In₂Ga₂PAs₃ (P3m1, trigonal) was studied in HSE12s, where its calculated band-gap energy equals 0.59 eV.
Within HSEsol+SOC, SrTaN₂ (R-3m, rhombohedral) (lattice fixed to that of CaTaN₂) is found to have a calculated band-gap energy of 0.00 eV.
Zr4TiZn (P4/mmm) was studied in HSE06 hybrid DFT, where its calculated band-gap energy equals 0.00 eV.
NiSe6Br2 (P-1) was studied in PBE0, where its calculated band-gap energy equals 2.50 eV.
Zr₂MoMg (P4/mmm, tetragonal) was studied in mBEEF, where its calculated band-gap energy equals 0.00 eV.
Within DFT (PBEsol), Ti₃HfCu₂ (P4/mmm, tetragonal) is found to have a calculated band-gap energy of 0.00 eV.
Within evGW0@r2SCAN, Sr2TlInCl6 (R3) is found to have a calculated band-gap energy of 6.16 eV.
Sc₂GaN₃ (Immm, orthorhombic) (+1.2% (001) biaxial strain) was studied in SG4, where its calculated band-gap energy equals 0.77 eV.
Zn₄SSe₃ (Cm, monoclinic) (-0.5% (001) biaxial strain) was studied in B1WC, where its calculated band-gap energy equals 2.38 eV.
LaAuAgGe₂ (I-4m2, tetragonal) was studied in HSE12, where its calculated band-gap energy equals 0.00 eV.
BaLaZn2Si2 (P-3m1) was studied in sX-LDA, where its calculated band-gap energy equals 0.00 eV.
HfTiAg₂ (P4mm, tetragonal) was studied in HSE06 hybrid DFT, where its calculated band-gap energy equals 0.00 eV.
Within r2SCAN meta-GGA, MgPb2S2Se (I4/mmm) is found to have a calculated band-gap energy of 1.37 eV.
GeSiCSn (P3m1, trigonal) (at 10 GPa) was studied in DFT-LDA, where its calculated band-gap energy equals 0.00 eV.
Within TM, wurtzite BP (+0.5% (10-10) biaxial strain) is found to have a calculated band-gap energy of 0.81 eV. In the lab, unstrained BP (F-43m) shows a band gap of 2.0 eV (300 K).
Sr₂Pb₄Te₅S (C2/m, monoclinic) was studied in DD-RSH-CAM, where its calculated band-gap energy equals 1.64 eV.
InGeAsS (P3m1, trigonal) was studied in CAM-B3LYP, where its calculated band-gap energy equals 3.40 eV.
Pt5AlSi (P4/mmm) was studied in HSE06 hybrid DFT, where its calculated band-gap energy equals 0.00 eV.
Within DSH, Cu₃VS₂Te₂ (Cmm2, orthorhombic) is found to have a calculated band-gap energy of 1.40 eV.
Within HISS+SOC, LaNiBi (F-43m, cubic) is found to have a calculated band-gap energy of 0.37 eV.
FrNa2AsO4 (I-42m) was studied in HSE06 hybrid DFT, where its calculated band-gap energy equals 4.75 eV.
Within HSE06 hybrid DFT, LuCoH₆ (R-3m, rhombohedral) is found to have a calculated band-gap energy of 2.16 eV.
Within r2SCAN+D4, Mg₂Hg₂Se₃Te (P3m1, trigonal) (-1% (0001) biaxial strain) is found to have a calculated band-gap energy of 0.41 eV.
ScGa₂AlN₄ (P2/m, monoclinic) was studied in HSE06 hybrid DFT, where its calculated band-gap energy equals 2.55 eV.
SrZnSb (C2/m, monoclinic) was studied in DD-PBE0, where its calculated band-gap energy equals 0.61 eV.
BeZn₂SeTe₂ (P3m1, trigonal) was studied in HSE06 hybrid DFT, where its calculated band-gap energy equals 1.88 eV.
CaPbCl₄ (P4/mmm, tetragonal) was studied in HSE06 hybrid DFT, where its calculated band-gap energy equals 4.33 eV.
Within HSE06 hybrid DFT, MgZrRuRh (P4mm, tetragonal) is found to have a calculated band-gap energy of 0.00 eV.
Within DFT-LDA, Cu₂FeSiSe₄ (Fmm2, orthorhombic) is found to have a calculated band-gap energy of 0.00 eV.
Within HSE06 hybrid DFT, YSc₂InN₄ (I4/mmm, tetragonal) (uniaxial strain ε = +2% along [110]) is found to have a calculated band-gap energy of 1.66 eV.
Within evGW0@r2SCAN, LaAuSO2 (P21) (-3.6% biaxial strain in the (001) plane) is found to have a calculated band-gap energy of 3.01 eV.
Within r2SCAN meta-GGA, Zr₃V₃C₅N (P4/mmm, tetragonal) (lattice fixed to that of Ti₃V₃C₅N) is found to have a calculated band-gap energy of 0.00 eV.